First-principles data

formula	symmetry	theory	average volume per atom [Å³/atom]	measured
C54 TiSi2	Fddd	AM05	14	volume 14.14 Å³/atom (diffraction)